aluminum phosphate [Cmcm] / HSE / calculated direct gap E_g,dir 7.353 eV
CdIn2GeN4 [I-42m] / r²SCAN+rVV10+SOC / calculated direct gap E_g,dir 0.447 eV
CaMg3O4 [Cmmm] / GGA-PBEsol / mean atomic volume 10 Å³ per atom
GaAl6Sb3As4 [C2/m] / GGA-PBEsol / B_0 74 GPa
wurtzite InAs [P63mc], +2% uniaxial strain along [11-20] / DFT-LDA / mean atomic volume 28 Å³ per atom [lab value: unstrained InAs (F-43m): volume 27.79 Å³/atom (diffraction)]
LaYIn2S6 [Pmn2_1] / optB88-vdW / electron effective mass m* 0.64 mₑ
TiP-type zirconium monoarsenide [P6_3/mmc], at a pressure of 5 GPa / r²SCAN / ab-plane electron-phonon resistivity at 300 K 27.73 μΩ cm / phonon-limited electrical resistivity ρ_c at 300 K 44.36 μΩ cm / λ_ep 0.227 / electron mean free path (EMFP) at 300 K 8.893 nm [lab value: ZrAs (P63/mmc) at ambient pressure: resistivity 393 μΩ cm (powder, 300 K, four-lead)]
Li5Ga4 [P-3m1] / GGA-PBEsol / mean atomic volume 15 Å³ per atom